Simulation summary

Task: estimate the HSE06+D3 result for orthorhombic ScTeI [Pmmn, orthorhombic].
Answer: lattice parameter along the a axis 4.085 Å, unit-cell parameter b 5.819 Å, lattice constant c 8.763 Å, crystal density 4.774 g/cm^3, average nearest-neighbor distance 2.892 Å and mean interlayer d-spacing 8.763 Å

Task: estimate the r2SCAN result for Mo incorporated on the vanadium sublattice (Mo_V) in A15-type V3Ge (dopant: Mo, 16.7%).
Answer: lattice parameter along the a axis 4.769 Å, mean dopant–neighbour distance over the 14 closest atoms 2.772 Å and change in average atomic volume 2.118 %

Q: What does r2SCAN give for Bi substituting for Al (site 3 of 3) in WAl5 [P6322] (1 in 30)?
A: The lattice parameter along the a axis is 4.916 Å, the lattice constant c is 8.876 Å, the mean dopant–neighbour distance over the 12 closest atoms is 2.890 Å and the change in average atomic volume is 2.478 %.

Q: What does r2SCAN give for P incorporated on the Te sublattice (PTe) (next to 5 Ba and 1 Sr) in orthorhombic barium strontium telluride (Ba4SrTe5) [Fmmm, orthorhombic] (site fraction 1/15)?
A: The lattice parameter along the a axis is 6.974 Å, the unit-cell parameter b is 6.966 Å, the lattice constant c is 34.84 Å, the mean dopant–neighbour distance over the 6 closest atoms is 3.392 Å and the change in average atomic volume is -1.291 %.

Q: What does r2SCAN give for Hf2InC [R3m]?
A: The lattice parameter along the a axis is 3.306 Å, the lattice constant c is 22.33 Å, the crystal density is 11.40 g/cm^3, the average nearest-neighbor distance is 2.481 Å and the minimum distance between any two atoms is 2.248 Å.
As measured, Hf2InC (P63/mmc) has a density of 11.57 g/cm³ (theoretical density from lattice parameters).

Q: What does r2SCAN give for orthorhombic Be3ZnS2Se2 [Cmm2, orthorhombic]?
A: The lattice parameter along the a axis is 7.271 Å, the unit-cell parameter b is 7.294 Å and the lattice constant c is 5.146 Å.

Task: estimate the PBEsol result for a film, in (10-10) orientation, of VIrGa intermetallic (approximately 12 Å thick, indexed in the unit cell of the ordered structure).
Answer: lattice parameter along the a axis 2.781 Å, unit-cell parameter b 7.175 Å, average nearest-neighbor distance 2.508 Å and vertical height h between the lowest and highest atoms 10.62 Å

Q: What does r2SCAN give for tetragonal MgHfNi2 intermetallic [P4/mmm, tetragonal]?
A: The lattice parameter along the a axis is 4.397 Å, the lattice constant c is 3.041 Å, the crystal density is 9.043 g/cm^3, the average nearest-neighbor distance is 2.673 Å and the average distance d_avg from Hf to the 14 nearest atoms is 2.850 Å.

Q: What does HSE06 give for monoclinic barium thorium copper selenide (Ba2ThCu2Se5) [C2/m, monoclinic]?
A: The lattice parameter along the a axis is 14.20 Å, the unit-cell parameter b is 4.296 Å, the lattice constant c is 9.826 Å, the crystal density is 6.326 g/cm^3, the average nearest-neighbor distance is 2.664 Å and the conventional unit cell angle β is 115.7 degrees.

Task: estimate the r2SCAN result for orthorhombic strontium nickel silicide (SrNi2Si) [Pmmn, orthorhombic].
Answer: lattice parameter along the a axis 3.993 Å, unit-cell parameter b 6.480 Å, lattice constant c 5.673 Å, crystal density 5.274 g/cm^3, average nearest-neighbor distance 2.491 Å and minimum distance between any two atoms 2.324 Å
In the lab, SrNi2Si (Pmmn) shows a = 4.03, b = 6.512, c = 5.684 Å (X-ray diffraction, on the paper's own axes).

Task: estimate the r2SCAN result for Nb6FeSn2 [P31m].
Answer: lattice parameter along the a axis 7.442 Å and lattice constant c 3.414 Å

Q: What does HSE06 give for triclinic CdGe2O5 [P-1, triclinic]?
A: The lattice parameter along the a axis is 5.367 Å, the unit-cell parameter b is 5.531 Å, the lattice constant c is 6.959 Å, the crystal density is 6.194 g/cm^3, the average nearest-neighbor distance is 1.829 Å and the minimum distance between any two atoms is 1.745 Å.

Task: estimate the r2SCAN result for α-GeTe [R3m].
Answer: lattice parameter along the a axis 4.186 Å and lattice constant c 11.08 Å
When GeTe (R3m) is measured, a = 4.173, c = 10.691 Å (300 K, diffraction).

Q: What does r2SCAN give for Ga incorporated on the B sublattice (GaB) in hexagonal NaBC [P-6m2, hexagonal] (site fraction 1/12)?
A: The lattice parameter along the a axis is 2.859 Å, the lattice constant c is 4.202 Å, the mean dopant–neighbour distance over the 3 closest atoms is 1.890 Å and the change in average atomic volume is 4.782 %.

Task: estimate the r2SCAN result for In7GaAs5Sb3 [Pm].
Answer: lattice parameter along the a axis 6.212 Å, unit-cell parameter b 4.396 Å and lattice constant c 17.64 Å

Q: What does r2SCAN give for As substituting for Se (next to 2 Ac, 3 Rb and 1 Y) in Rb2AcYSe4 [P2/m] (1 in 16)?
A: The lattice parameter along the a axis is 7.685 Å, the unit-cell parameter b is 4.396 Å, the lattice constant c is 8.398 Å, the mean dopant–neighbour distance over the 6 closest atoms is 3.279 Å and the change in average atomic volume is 0.288 %.

Q: What does PBEsol give for Ni substituting for Co (site 1 of 3) in IrCo5Al6 [C2/m] (1 in 15)?
A: The lattice parameter along the a axis is 4.050 Å, the unit-cell parameter b is 12.15 Å, the lattice constant c is 5.705 Å, the mean dopant–neighbour distance over the 8 closest atoms is 2.486 Å and the change in average atomic volume is 0.285 %.

Task: estimate the r2SCAN+D3(BJ) result for β-indium(II) selenide.
Answer: lattice parameter along the a axis 4.020 Å and lattice constant c 17.03 Å
Experiment gives it a = 4, c = 16.62 Å (β, exfoliated flakes, X-ray diffraction).

Task: estimate the PBEsol result for La3MnAlS7 [P63] (remark: not the ground state).
Answer: lattice parameter along the a axis 10.12 Å and lattice constant c 5.961 Å
In experiments on it, a = 10.224, c = 6.02 Å.

Q: What does r2SCAN give for Cl incorporated on the Se sublattice (ClSe) in orthorhombic CdZnSSe [Pmn21, orthorhombic] (site fraction 1/8)?
A: The lattice parameter along the a axis is 4.090 Å, the unit-cell parameter b is 7.099 Å, the lattice constant c is 6.716 Å, the mean dopant–neighbour distance over the 4 closest atoms is 2.684 Å and the change in average atomic volume is 1.642 %.

Task: estimate the HSE06 result for triclinic Mg2Al4Ti2SO11 [P1, triclinic] (intermediate pair).
Answer: lattice parameter along the a axis 7.508 Å, unit-cell parameter b 7.650 Å, lattice constant c 7.458 Å and minimum S–S separation 3.710 Å

Task: estimate the HSE06 result for Na substituting for Sr in SrSc2TiO6 [Pmn21] (1 in 4).
Answer: lattice parameter along the a axis 7.904 Å, unit-cell parameter b 5.603 Å, lattice constant c 5.326 Å, mean dopant–neighbour distance over the 8 closest atoms 2.635 Å and change in average atomic volume -0.599 %

Task: estimate the r2SCAN result for H substituting for O (2-fold site) in AgAlO2 [Pna21] (1 in 16).
Answer: lattice parameter along the a axis 5.405 Å, unit-cell parameter b 6.985 Å, lattice constant c 5.418 Å, mean dopant–neighbour distance over the 2 closest atoms 1.814 Å and change in average atomic volume 0.390 %

Q: What does r2SCAN give for K incorporated on the Ba sublattice (KBa) (site 1 of 2) in 6H-barium ruthenium trioxide (site fraction 1/6)?
A: The lattice parameter along the a axis is 5.700 Å, the lattice constant c is 13.94 Å, the mean dopant–neighbour distance over the 12 closest atoms is 2.875 Å and the change in average atomic volume is -0.978 %.